{"compound": "orthorhombic ordered InP₀.₁₂₅As₀.₇₅Sb₀.₁₂₅", "space_group": "Pmm2, #25", "system": "neutral fluorine interstitial defect, 32-atom supercell, elemental reference states", "method": "PBEsol+D3(BJ)", "remark": "doubtful: it includes the strain energy of another functional's geometry", "formation energy [eV]": -2.50}
{"compound": "monoclinic In₃BAs₂Sb₂", "space_group": "Cm, #8", "system": "(010) face, 4.2-Å-thick slab", "method": "r²SCAN", "surface energy γ [J/m2]": 0.39}
{"compound": "ZnAl3", "system": "(110) film, about 8 Å thick ({100} on the underlying cubic axes), with In for the outermost Al", "method": "HSE06", "WF [eV]": 3.85}
{"compound": "trigonal Zr₆CN", "space_group": "P3̄1c, #163", "system": "neutral nitrogen self-interstitial, supercell size: 32 atoms", "method": "WC", "average DOS within approximately ±0.4 eV of the Fermi level [states/eV per atom]": 0.891}
{"compound": "orthorhombic Ni₃Pt₃Ge₄", "space_group": "Amm2, #38", "system": "neutral vacancy on the nickel sublattice (9-fold site), 30-atom supercell, elemental reference states", "method": "r2SCAN+rVV10", "remark": "doubtful: it includes the strain energy of another functional's geometry", "formation energy [eV]": 0.97}
{"compound": "trigonal Sn₃Cu₈Sc", "space_group": "P3m1, #156", "system": "neutral vacancy on the tin sublattice (next to 12 Cu and 4 Sn), 36-atom supercell, elemental reference states", "method": "r2SCAN+SOC", "remark": "doubtful: it includes the strain energy of another functional's geometry", "formation energy [eV]": -0.26}
{"compound": "monoclinic BiSrO₂Cl", "space_group": "P2₁/m, #11", "method": "GGA-PBEsol", "calculated largest energy gap near the Fermi level [eV]": 3.553, "calculated HOMO-LUMO energy gap ΔEHL [eV]": 3.553, "experiment": "BiSrO2Cl (Cmcm): band gap 3.5 eV (powder)"}
{"compound": "hexagonal Ni₃N", "space_group": "P6₃22, #182", "system": "platinum dopant on a nickel site, 1 out of 18", "method": "PBEsol+DMFT", "maximum long-time d-shell magnetic moment in the paramagnetic phase [μ_B]": 0.106, "maximum equal-time d-shell moment [μ_B]": 1.077}
{"compound": "TiMnRuAl", "space_group": "F-43m", "method": "GGA-PBEsol", "stiffness matrix element C12 [GPa]": 152.4, "stiffness matrix element C44 [GPa]": 113.2, "highest spin magnetic moment among all atomic sites [μ_B]": 2.022, "polycrystalline Poisson's ratio ν (Hill average)": 0.301, "polycrystalline longitudinal sound velocity [km/s]": 6.586, "transverse elastic wave velocity in the polycrystal [km/s]": 3.514}
{"compound": "Hf2Zr2Ni3As8", "space_group": "P-4m2", "method": "r2SCAN+rVV10", "formation energy [eV per atom]": -0.81}
{"compound": "rhombohedral NbTi₄CN₄", "space_group": "R3m, #160", "system": "neutral vacancy on the titanium sublattice (site 3 of 4), supercell size: 40 atoms", "method": "r²SCAN", "average outward displacement of the defect's nearest neighbors [Å]": 0.075, "maximum change in position of a host atom [Å]": 0.145}
{"compound": "monoclinic AgNaF₂", "space_group": "C2/m, #12", "system": "(100) face, 10.9-Å-thick slab", "method": "HSEsol", "calculated band gap [eV]": 3.60}
{"compound": "tetragonal ZnAu₉Mg₂", "space_group": "P4/mmm, #123", "system": "neutral vacancy on the magnesium sublattice, 24-atom supercell, elemental reference states", "method": "GGA-PBEsol", "formation energy [eV]": 1.93}
{"compound": "monoclinic InBiTe₃", "space_group": "P2₁/m, #11", "system": "2D slab, layer number N = 1", "method": "r2SCAN+D3(BJ)", "E_vac − E_VBM [eV]": 5.35}
{"compound": "tetragonal Ga₂MnO₄", "space_group": "I4̄, #82", "system": "lead dopant on a gallium site (site 2 of 2), 1 out of 10", "method": "SCAN+rVV10", "M_tot per cell [μ_B]": 24, "highest spin magnetic moment among all atomic sites [μ_B]": 4.448}
{"compound": "VSn2", "space_group": "P6422", "system": "(0001) surface, 9.7 Å film", "method": "r²SCAN", "average DOS within approximately ±0.2 eV of the Fermi level [states/eV per atom]": 0.484, "spin polarization around the Fermi energy [%]": -46.56, "highest spin magnetic moment among all atomic sites [μ_B]": 2.707}
{"compound": "cubic BiInRb₂I₆", "space_group": "Fm3̄m, #225", "method": "GGA-PBEsol", "mean atomic volume [Å3/atom]": 47.0}
{"compound": "Cd4Al15GeAs16S4", "space_group": "R3m", "method": "GGA-PBEsol", "remark": "doubtful: the moment doesn't fit the electron count, so bands are partly filled on this k-mesh", "calculated largest energy gap near the Fermi level [eV]": 0.673, "calculated HOMO-LUMO energy gap ΔEHL [eV]": 0.000}
{"compound": "cubic SnNiIn", "space_group": "F4̄3m, #216", "system": "copper dopant on a nickel site, 1 out of 8", "method": "LDA", "remark": "doubtful: it includes the strain energy of another functional's geometry", "substitution energy E_sub [eV]": 0.61}
{"compound": "TiAl3", "space_group": "I4/mmm", "system": "Hg substituting for Al (site 1 of 5), 4.17% Hg", "method": "HISS", "average DOS within approximately ±0.4 eV of the Fermi level [states/eV per atom]": 0.300}
{"compound": "tetragonal ZrHf₂GeO₈", "space_group": "I4̄2m, #121", "system": "neutral hafnium self-interstitial, 24-atom supercell, elemental reference states", "method": "SevenNet-l3i5+D3(BJ) (machine-learned potential)", "formation energy [eV]": 3.17}
{"compound": "triclinic NbBiO₄", "space_group": "P1̄, #2", "system": "gold dopant on a niobium site (site 1 of 2), 1 out of 4", "method": "r2SCAN+D3(BJ)-ATM", "substitution energy E_sub [eV]": 11.35}
{"compound": "MgZn5Se2Te4", "space_group": "P3m1", "system": "neutral Se-on-Te antisite (site 4 of 4), 36-atom cell, from the pure elements", "method": "r²SCAN", "formation energy [eV]": -0.50}
{"compound": "Hf2PdGe2", "space_group": "P4/mbm", "system": "Al substituting for Ge, 1 in 12", "method": "GGA-PBEsol", "average DOS within approximately ±0.4 eV of the Fermi level [states/eV per atom]": 0.408}
{"compound": "rhombohedral Sn₂Ni₂Cu₃Ag", "space_group": "R3̄m, #166", "system": "(112̄0) face, 6.4-Å-thick slab", "method": "HSE06", "remark": "doubtful: it includes the strain energy of another functional's geometry", "surface energy γ [J/m2]": 1.11}
{"compound": "trigonal Pt₃TaSe₈", "space_group": "P3̄m1, #164", "method": "HSE06+D3(BJ)", "average DOS within approximately ±0.4 eV of the Fermi level [states/eV per atom]": 0.157}
{"compound": "tetragonal TiHf₂O₆", "space_group": "P4₂/mnm, #136", "system": "(001) face, 14.0-Å-thick slab", "method": "GGA-PBEsol", "E_vac − E_VBM [eV]": 4.77}
{"compound": "MAX-phase GaV₂C", "system": "(101̄0) face, 12.6-Å-thick slab", "method": "MS1", "average DOS within approximately ±0.2 eV of the Fermi level [states/eV per atom]": 0.702}
{"compound": "orthorhombic Pd₂Sr₃As₃", "space_group": "Cmcm, #63", "method": "rev-vdW-DF2", "average DOS within approximately ±0.4 eV of the Fermi level [states/eV per atom]": 0.368}
{"compound": "monoclinic ordered InP₀.₄As₀.₆", "space_group": "C2, #5", "system": "(100) face, 9.5-Å-thick slab", "method": "r²SCAN", "conduction band minimum below the vacuum level [eV]": 3.74}
{"compound": "orthorhombic Ag₂FeLa₅", "space_group": "Pbam, #55", "system": "(100) face, 9.1-Å-thick slab", "method": "LDA", "WF [eV]": 2.96}
{"compound": "tetragonal ordered Hf₀.₈Zr₀.₂C", "space_group": "I4/m, #87", "system": "(110) face, 20.7-Å-thick slab", "method": "SG4", "WF [eV]": 3.63}